chalcostibite CuSbS2 by DFT (r2SCAN) -> enthalpy of formation -0.32 eV atom⁻¹ [expt.: formation enthalpy = -127 kJ/mol (at 298 K, by electromotive force measurements)]
perovskite KZnF3 (Pm-3m) by HSE06+D3 -> enthalpy of formation -2.75 eV atom⁻¹
Ga2GeSiS2 (P21/m) by hybrid DFT (HSE06) -> enthalpy of formation -0.47 eV atom⁻¹
SmTaO4 (P21/c) by DFT (r2SCAN) -> enthalpy of formation -3.52 eV atom⁻¹
TiSiTe (P4/nmm) by DFT (r2SCAN) -> enthalpy of formation -0.68 eV atom⁻¹
CaFe2P2 (I4/mmm) by DFT-PBEsol -> enthalpy of formation -0.95 eV atom⁻¹
Gd2NiCoO6 (R-3) by r2SCAN+U -> enthalpy of formation -2.47 eV atom⁻¹
Ca3Rh3SiAs2 (P-62m) by DFT (r2SCAN) -> enthalpy of formation -0.99 eV atom⁻¹
HfSe (P63/mmc) by DFT-PBE -> enthalpy of formation -1.06 eV atom⁻¹
LiSH (Cc) by r2SCAN+rVV10 -> enthalpy of formation -0.87 eV atom⁻¹ [expt.: LiSH (phase not stated): formation enthalpy = -254.4 kJ/mol]
GaGeSbO6 (P312) by hybrid DFT (HSE06) -> enthalpy of formation -1.56 eV atom⁻¹
NbSBr3 (C2) by r2SCAN+rVV10 -> enthalpy of formation -0.98 eV atom⁻¹
In5S2Cl (I4/mcm) by r2SCAN+rVV10 -> enthalpy of formation -0.43 eV atom⁻¹
Hg2As3Br (C2/c) by hybrid DFT (HSE06) -> enthalpy of formation -0.21 eV atom⁻¹
TlInI2 (Amm2) by r2SCAN+rVV10 -> enthalpy of formation -0.62 eV atom⁻¹
LaTc2Si2B (P4/mmm) by DFT (r2SCAN) -> enthalpy of formation -0.68 eV atom⁻¹
URh6Si4 (P-6m2) by DFT (r2SCAN) -> enthalpy of formation -0.96 eV atom⁻¹
BeSn2OF4 (P-1) by r2SCAN+rVV10 -> enthalpy of formation -2.58 eV atom⁻¹
SrCdGe2O6 (R3) by DFT (r2SCAN) -> enthalpy of formation -2.00 eV atom⁻¹
MgMoN2 (P63/mmc) by DFT (r2SCAN) -> enthalpy of formation -1.07 eV atom⁻¹
Zr2Pt3AgSb3 (Imm2) by r2SCAN+rVV10 -> enthalpy of formation -0.82 eV atom⁻¹
Cu3PSe3S (Pmn21) by DFT (r2SCAN) -> enthalpy of formation -0.25 eV atom⁻¹
ScNb3Ru4 (P4/mmm) by DFT (r2SCAN) -> enthalpy of formation -0.41 eV atom⁻¹
KTaS2 (P63/mmc) by DFT (r2SCAN) -> enthalpy of formation -1.33 eV atom⁻¹